Computed values

Q: What does r2SCAN give for the (110) surface of Hf3Zn3N (Fd-3m) (ending in Hf2Zn3N over Zn)?
A: The work function is 3.7 eV.

Q: What does r2SCAN give for the (0001) surface of AlB2-type MnB2 (P6/mmm) (ending in Mn over 2 B)?
A: The work function is 4.5 eV.
As measured, MnB2 (P6/mmm) has a work function of 4.13 eV (298 K).

Task: estimate the r2SCAN result for the Ru2VGa(111) surface (Fm-3m) (top layer a half-occupied layer of Ga, then Ru).
Answer: work function 4.6 eV

Task: estimate the r2SCAN result for the ZrVAl(001) surface (Imma) (top layer Zr, then 2 Al).
Answer: work function 3.5 eV

Task: estimate the r2SCAN result for the Zr2Ti2N3(31-1) surface (C2/m) (top layer Ti, then Zr2N3).
Answer: work function 3.0 eV

Task: estimate the r2SCAN result for the Pt2ZnAl(101) surface (P4/mmm) (top layer Zn, then Pt).
Answer: work function 4.4 eV

Task: estimate the r2SCAN result for the HoRuSi(101) surface (Pnma) (top layer Ho, then HoSi).
Answer: work function 3.0 eV

Task: estimate the r2SCAN result for the (10-10) surface of YAgSi (P-62m) (ending in Ag over Si).
Answer: work function 4.0 eV

Q: What does r2SCAN give for the Ti3Ni4(10-11) surface (R-3) (top layer Ni, then Ti2Ni)?
A: The work function is 4.3 eV.

Q: What does r2SCAN give for the ScZrNi4Al2(10-11) surface (P-6m2) (top layer Sc, then Ni)?
A: The work function is 3.4 eV.

Task: estimate the r2SCAN result for the Sc4Mg3Hf(001) surface (P4/mmm) (top layer Mg, then Sc, Mg and Sc).
Answer: work function 3.2 eV

Task: estimate the r2SCAN+rVV10 result for the BiIn3Te2(001) surface (I4/mmm) (top layer Te, then In).
Answer: work function 4.3 eV

Task: estimate the r2SCAN result for the Ni3In(111) surface (Pm-3m) (top layer Ni3In, then Ni3In).
Answer: work function 4.6 eV

Task: estimate the r2SCAN result for the Hf2CuAu(001) surface (P4mm) (top layer Cu, then Hf).
Answer: work function 4.6 eV

Q: What does r2SCAN give for the (110) surface of Li2AuGe (F-43m) (ending in Li2AuGe over Li2AuGe)?
A: The work function is 4.0 eV.

Task: estimate the r2SCAN result for the Sr5Rh14B10(010) surface (Fmmm) (top layer Sr5Rh4, then 5 B).
Answer: work function 3.6 eV

Task: estimate the r2SCAN result for the (111) surface of SrPdSi (P213) (ending in Si over 3 Pd).
Answer: work function 3.8 eV

Q: What does r2SCAN give for the Ag6SiF12(11-20) surface (R-3) (top layer AgF, then Ag)?
A: The work function is 6.3 eV.

Task: estimate the r2SCAN result for the Sc3HfAl8(0001) surface (R3m) (top layer 3 Al, then Sc, Al and Hf).
Answer: work function 4.5 eV

Q: What does r2SCAN give for the (101) surface of CrH2 (I4/mmm) (ending in H over Cr)?
A: The work function is 4.3 eV.

Task: estimate the r2SCAN result for the (110) surface of Heusler ScPd2Sn (Fm-3m) (ending in ScPd2Sn over ScPd2Sn).
Answer: work function 4.0 eV

Task: estimate the r2SCAN+rVV10 result for the (001) surface of Ca11Bi10 (I4/mmm) (ending in 4 Bi over Ca and 4 Ca).
Answer: work function 3.7 eV

Task: estimate the r2SCAN result for the (100) surface of ScHf2Fe3 (P4/mmm) (ending in 3 Fe over ScHf2).
Answer: work function 3.9 eV

Task: estimate the r2SCAN result for the (110) surface of CoSbS (P213) (ending in 2 Sb over CoSbS).
Answer: work function 4.6 eV

Task: estimate the r2SCAN result for the Li2PtSb(111) surface (F-43m) (top layer Li, then Pt).
Answer: work function 2.9 eV

Task: estimate the r2SCAN result for the hcp Sc(0001) surface (P6_3/mmc) (top layer Sc, then Sc).
Answer: work function 3.8 eV
Measurements on Sc (P63/mmc) find a work function of 3.5 eV.

Q: What does r2SCAN give for the ZrTiInN(10-11) surface (P-3m1) (top layer Zr, then N)?
A: The work function is 3.5 eV.

Task: estimate the r2SCAN result for the (11-20) surface of MnFeSi (P-62m) (ending in Fe over 2 Mn).
Answer: work function 4.1 eV

Q: What does r2SCAN give for the ZrIn3(001) surface (I4/mmm) (top layer ZrIn, then 2 In)?
A: The work function is 4.0 eV.

Q: What does r2SCAN give for the V2PdPt3(001) surface (Pmm2) (top layer Pt, then V, Pt and Pt)?
A: The work function is 5.1 eV.

Q: What does r2SCAN give for the alpha-TiO(001) surface (C2/m) (top layer a half-occupied layer of O, then TiO)?
A: The work function is 3.3 eV.
When TiO (phase not stated) is measured, the work function is 4.7 eV (photoemission spectroscopy).

Task: estimate the r2SCAN result for the Fe3C-type Pt3Si(011) surface (top layer Pt, then PtSi).
Answer: work function 5.4 eV